{"compound": "orthorhombic MgCd2SeTe2", "space_group": "Imm2, #44", "system": "indium-on-cadmium substitution (In(Cd)) (next to 2 Se and 2 Te), 1 in 10", "method": "r2SCAN meta-GGA", "computed widest gap near the Fermi level [eV]": 1.071, "computed gap between filled and empty levels [eV]": 0.000}
{"compound": "hexagonal SrBi2O6", "space_group": "P6_3/mcm, #193", "system": "neutral interstitial lithium (Li(i)), 36-atom cell", "method": "HSE06 hybrid DFT", "remark": "doubtful: the k-mesh, or the interpolation on it, may be too coarse", "computed widest gap near the Fermi level [eV]": 1.252, "measured": "undoped SrBi2O6 (P-31m): optical gap 2.0 eV (diffuse reflectance)"}
{"compound": "orthorhombic Pb2SSe", "space_group": "Pmmm, #47", "method": "TM", "computed widest gap near the Fermi level [eV]": 0.392, "computed gap between filled and empty levels [eV]": 0.392, "measured": "PbS0.5Se0.5 (alloy, Fm-3m): band gap 0.33 eV (300 K)"}
{"compound": "Ga7P2As3Sb2", "space_group": "R3m", "system": "N substituting for P (site 1 of 2), 25% N", "method": "LC-ωPBE", "remark": "doubtful: the cell isn't fully relaxed", "computed widest gap near the Fermi level [eV]": 3.480, "computed gap between filled and empty levels [eV]": 3.480}
{"compound": "orthorhombic In4GaAsSb4", "space_group": "Imm2, #44", "system": "neutral antimony vacancy (V(Sb)) (site 3 of 4), 30-atom cell", "method": "HSE06 hybrid DFT", "computed widest gap near the Fermi level [eV]": 0.307, "computed gap between filled and empty levels [eV]": 0.000}
{"compound": "Cs2ZrO3", "space_group": "Cmcm", "system": "Ta substituting for Zr, 1 in 6", "method": "HSE06 hybrid DFT", "computed widest gap near the Fermi level [eV]": 5.210, "computed gap between filled and empty levels [eV]": 0.000}
{"compound": "In5AlAs3Sb3", "space_group": "Pm", "method": "HSE06 hybrid DFT", "computed widest gap near the Fermi level [eV]": 0.338, "computed gap between filled and empty levels [eV]": 0.338}
{"compound": "monoclinic TiGeO4", "space_group": "P2/c, #13", "method": "PBEsol+U+SOC", "computed widest gap near the Fermi level [eV]": 2.280, "computed gap between filled and empty levels [eV]": 2.280}
{"compound": "monoclinic InAl3PAs3", "space_group": "Pm, #6", "method": "HSE06 hybrid DFT", "computed widest gap near the Fermi level [eV]": 2.033, "computed gap between filled and empty levels [eV]": 2.033}
{"compound": "rhombohedral YInSe2", "space_group": "R-3m, #166", "system": "neutral interstitial hydrogen (H(i)), 28-atom cell", "method": "HSE06 hybrid DFT", "computed widest gap near the Fermi level [eV]": 1.180, "computed gap between filled and empty levels [eV]": 0.000}
{"compound": "orthorhombic P4N6O", "space_group": "Pnnm, #58", "system": "antimony-on-nitrogen substitution (Sb(N)) (3-fold site), 1 in 24", "method": "HSE06 hybrid DFT", "computed widest gap near the Fermi level [eV]": 4.177, "computed gap between filled and empty levels [eV]": 4.177}
{"compound": "ilmenite cadmium metastannate", "system": "silicon-on-oxygen substitution (Si(O)), 1 in 24", "method": "PBEsol+D3(BJ)", "computed widest gap near the Fermi level [eV]": 1.023, "computed gap between filled and empty levels [eV]": 0.436, "measured": "undoped CdSnO3 (ilmenite, R-3): band gap 3.07 eV"}
{"compound": "triclinic KCN6O2", "space_group": "P-1, #2", "system": "phosphorus-on-carbon substitution (P(C)), 1 in 4", "method": "r2SCAN0", "computed widest gap near the Fermi level [eV]": 2.682, "computed gap between filled and empty levels [eV]": 2.682, "net spin moment of the cell [μB]": 1, "largest spin moment on one atom [μB]": 0.174}
{"compound": "stannite-type AZTS", "method": "HSE06 hybrid DFT", "computed widest gap near the Fermi level [eV]": 1.387, "computed gap between filled and empty levels [eV]": 1.387}
{"compound": "monoclinic In2B2PAs3", "space_group": "Cm, #8", "system": "neutral arsenic antisite on the boron site (As(B)) (site 1 of 2), 32-atom cell", "method": "B3LYP", "remark": "doubtful", "computed widest gap near the Fermi level [eV]": 0.876, "computed gap between filled and empty levels [eV]": 0.876}
{"compound": "modified spinel dimagnesium silicate", "system": "boron-on-silicon substitution (B(Si)), 1 in 4", "method": "DFT (PBEsol)", "computed widest gap near the Fermi level [eV]": 4.712, "computed gap between filled and empty levels [eV]": 0.000, "measured": "undoped Mg2SiO4 (forsterite, Pnma): band gap 8.4 eV (single crystal)"}
{"compound": "monoclinic InGa5PAs5", "space_group": "P2, #3", "method": "r2SCAN+D4", "computed widest gap near the Fermi level [eV]": 0.988, "computed gap between filled and empty levels [eV]": 0.988}
{"compound": "trigonal GaAl3P3Sb", "space_group": "P3m1, #156", "system": "neutral aluminum vacancy (V(Al)) (next to 4 P), 32-atom cell", "method": "HSE06 hybrid DFT", "remark": "doubtful: the run may have ended in a false, metastable or unconverged electronic or spin state", "computed widest gap near the Fermi level [eV]": 0.748, "net spin moment of the cell [μB]": 0.500, "largest spin moment on one atom [μB]": 0.094}
{"compound": "rhombohedral Ba2LaTaO6", "space_group": "R-3, #148", "method": "PBE0", "computed widest gap near the Fermi level [eV]": 5.936, "computed gap between filled and empty levels [eV]": 5.936}
{"compound": "triclinic U3H2O10", "space_group": "P-1, #2", "system": "phosphorus-on-oxygen substitution (P(O)) (site 5 of 5), 1 in 20", "method": "DFT (PBEsol)", "computed widest gap near the Fermi level [eV]": 0.604, "computed gap between filled and empty levels [eV]": 0.364}
{"compound": "hexagonal Ca3InN3", "space_group": "P6_3/m, #176", "system": "neutral indium vacancy (V(In)), 28-atom cell", "method": "r2SCAN meta-GGA", "computed widest gap near the Fermi level [eV]": 0.261, "computed gap between filled and empty levels [eV]": 0.000}
{"compound": "triclinic Zn14FeS6Se9", "space_group": "P1, #1", "method": "optB86b-vdW", "remark": "doubtful", "computed widest gap near the Fermi level [eV]": 0.541}
{"compound": "stannite-type Cu2HgSiTe4", "system": "titanium-on-mercury substitution (Ti(Hg)), 1 in 4", "method": "r2SCAN0", "remark": "doubtful", "computed widest gap near the Fermi level [eV]": 1.698}
{"compound": "orthorhombic CdHg2Zn3Se6", "space_group": "Pmm2, #25", "system": "neutral cadmium antisite on the mercury site (Cd(Hg)) (site 1 of 2), 24-atom cell", "method": "HISS", "computed widest gap near the Fermi level [eV]": 1.663, "computed gap between filled and empty levels [eV]": 1.663}
{"compound": "Y2OBr2", "system": "sheet", "method": "HSE06 hybrid DFT", "computed widest gap near the Fermi level [eV]": 2.138, "computed gap between filled and empty levels [eV]": 0.435}
{"compound": "tetragonal KNaSmTaO5", "space_group": "P4/nmm, #129", "system": "silver-on-sodium substitution (Ag(Na)), 1 in 4", "method": "DFT (PBEsol)", "computed widest gap near the Fermi level [eV]": 1.617, "computed gap between filled and empty levels [eV]": 0.000}
{"compound": "chalcopyrite-type zinc silicon diphosphide", "system": "antimony-on-silicon substitution (Sb(Si)), 1 in 8", "method": "DFT-LDA", "computed widest gap near the Fermi level [eV]": 0.827, "computed gap between filled and empty levels [eV]": 0.000, "measured": "undoped ZnSiP2 (I-42d): band gap 2.13 eV (77 K, pseudodirect, possibly indirect or defect-related; E perpendicular to c, absorption)"}
{"compound": "orthorhombic potassium octahydridotriborate (KB3H8)", "space_group": "Cmcm, #63", "method": "r2SCAN50", "computed widest gap near the Fermi level [eV]": 9.852, "computed gap between filled and empty levels [eV]": 9.852}
{"compound": "trigonal HfSnPtS6", "space_group": "P3m1, #156", "system": "titanium-on-tin substitution (Ti(Sn)), 1 in 4", "method": "HSE06+D3", "computed widest gap near the Fermi level [eV]": 0.944, "computed gap between filled and empty levels [eV]": 0.944}
{"compound": "ilmenite-type CoMnO3", "system": "neutral manganese vacancy (V(Mn)), 40-atom cell", "method": "r2SCAN+rVV10", "computed widest gap near the Fermi level [eV]": 0.230, "computed gap between filled and empty levels [eV]": 0.000}
{"compound": "monoclinic GaAl2Te3", "space_group": "C2/m, #12", "system": "cadmium-on-aluminum substitution (Cd(Al)) (next to 1 Al and 3 Te), 1 in 12", "method": "TM", "remark": "doubtful: the moment doesn't fit the electron count, so bands are partly filled on this k-mesh", "computed widest gap near the Fermi level [eV]": 0.977, "computed gap between filled and empty levels [eV]": 0.000}
{"compound": "chalcopyrite silver indium ditelluride", "system": "scandium-on-indium substitution (Sc(In)), 1 in 8", "method": "HSE12s", "computed widest gap near the Fermi level [eV]": 1.268, "computed gap between filled and empty levels [eV]": 1.268, "measured": "undoped AgInTe2 (I-42d): band gap 1.03 eV"}